Computed values

formula & space group & system & functional & remark & result & experimental value \\
\hline
orthorhombic Cd11Ni6Tm5 & Cmmm & - & PBE & - & formation energy -0.27 eV/atom & - \\
trigonal SrBa2O3 & P-3m1 & - & PBE & - & volume 20.6 Å³/atom & - \\
monoclinic V2Hf2Si3Ge & Pm & - & PBE & - & density of states within about 0.2 eV of the Fermi level 0.574 states/eV per atom & - \\
cubic SnAl2PbO6 & Fm-3m & on the lattice of PbTi2SnO6 & PBEsol & - & density of states within about 0.2 eV of the Fermi level 0.733 states/eV per atom & - \\
orthorhombic ReW2NbS8 & Pmm2 & -1.6% biaxial strain in the (010) plane & GFN1-xTB (tight binding) & doubtful: it relaxed to a cell whose proportions differ from the given one's by over 8% & calculated band gap 0.00 eV & - \\
trigonal Al3In3N4As2 & P3m1 & - & LAK & - & density of states within about 0.4 eV of the Fermi level 0.044 states/eV per atom & - \\
cubic Mg2AgAu & Fm-3m & - & MACE-MPA-0 (machine-learned potential) & - & shear modulus (Hill average) 26.22 GPa; Young's modulus (Hill average) 69.47 GPa; elastic constant C11 81.27 GPa; elastic constant C12 58.53 GPa; elastic constant C44 45.38 GPa; Poisson's ratio (Hill average) 0.325 & - \\
W3Ta5 & P2/m & +4.5% shear strain between [001] and [010] & r2SCAN & - & density of states within about 0.2 eV of the Fermi level 0.737 states/eV per atom; energy relative to the unstrained cell 9.177 meV/atom; shear stress 3.646 GPa & - \\
cubic SrTiO3 & Pm-3m & - & HSE06 & - & calculated band gap 3.25 eV & band gap = 3.2 eV (powder, photoelectrochemical photocurrent spectrum) \\
orthorhombic Pd3Ir2 & Immm & +3.6% shear strain between [001] and [100] & MACE-MPA-0 (machine-learned potential) & - & energy relative to the unstrained cell 3.394 meV/atom; shear stress 2.038 GPa & - \\
trigonal Al2In4P3Sb3 & P3m1 & - & PBEsol & - & lattice constant a 4.298 Å; lattice constant c 21.08 Å; density 4.782 g/cm³; mean distance to the nearest neighbour 2.565 Å & - \\
L12 SnPd3 & - & - & PET-OMat-S (machine-learned potential) & - & volume 16.5 Å³/atom & volume = 15.71 Å³/atom (diffraction) \\
monoclinic Ge2STe & Cm & - & GW (G0W0 from PBE) & - & calculated smallest direct gap 0.493 eV & - \\
cubic Sn & Pm-3m & - & PBEsol & doubtful & volume 27.9 Å³/atom & Sn (I41/amd): volume = 27.05 Å³/atom (diffraction) \\
clinopyroxene CoCaSi2O6 & - & no spin & r2SCAN & doubtful & calculated band gap 0.00 eV & - \\
PbHgSSe & P4/mmm & - & rev-vdW-DF2 & - & density of states within about 0.2 eV of the Fermi level 0.304 states/eV per atom; mean Fermi velocity 5.760 10⁵ m/s & - \\
H4InNF4 & I4/mcm & - & PBE0 & - & calculated smallest direct gap 6.755 eV & - \\
Hf4Ti2SiGeO16 & P-4m2 & - & PBEsol & - & density 6.948 g/cm³; mean distance to the nearest neighbour 1.802 Å; lattice constant a 6.691 Å; lattice constant c 6.227 Å; mean distance from the Ti site to its 4 nearest neighbours 1.789 Å & - \\
trigonal AlGaNAs & P3m1 & - & PET-OMat-S (machine-learned potential) & - & volume 17.0 Å³/atom & - \\
Heusler ZrCu2Al & Fm-3m & - & MS2 & - & volume 14.7 Å³/atom & - \\
α-Zr & - & -1% uniaxial strain along [11-20] & PET-OMat-S (machine-learned potential) & - & volume 23.3 Å³/atom & unstrained Zr (P63/mmc): volume = 23.28 Å³/atom (diffraction) \\
α-Si3N4 & P31c & +1.8% shear strain between [0001] and [1-100] & PBEsol & - & electron effective mass 0.71 m_e & Si3N4 (amorphous): electron mass = 0.5 m_e (film, approximate value) \\
tetragonal La2S2Te & I4/mmm & at 4 GPa & PBEsol & - & change in volume -8.034 % & - \\
tetragonal Na4Cl3Br & I4/mmm & - & PBEsol+D3(BJ) & - & hole mass (harmonic mean over directions) 1.780 m_e & - \\
trigonal ZnCd2SeTe2 & P3m1 & +0.8% biaxial strain in the (10-10) plane & PBE & doubtful: the gap is so narrow that the bands may be crossed or inverted & calculated smallest direct gap 0.126 eV & - \\
tetragonal TaTiGe2 & P4/mmm & - & r2SCAN & - & volume 16.2 Å³/atom & - \\
tetragonal Sc2S2Se & I-4m2 & - & LDA & - & volume 22.8 Å³/atom & - \\
orthorhombic GaY3O6 & Cmc21 & - & PBEsol & - & lattice constant a 8.791 Å; lattice constant b 11.03 Å; lattice constant c 5.380 Å; density 5.507 g/cm³; mean distance to the nearest neighbour 2.029 Å; shortest distance from Ga to its first shell of neighbours 1.838 Å & a = 8.843, b = 11.098, c = 5.398 Å (powder, 295 K, X-ray diffraction, on the paper's own axes) \\
tetragonal Li2ClI & P4mm & - & PBE+D3(BJ) & - & formation energy -1.66 eV/atom & - \\
triclinic BiPF10 & P-1 & - & LDA & - & electron effective mass 1.67 m_e & - \\
ZrPt3Si3Ge & Pm & - & PW91 & - & density of states within about 0.2 eV of the Fermi level 0.443 states/eV per atom & - \\
Lu2O2Se & P-3m1 & - & PBEsol & - & volume 15.6 Å³/atom & - \\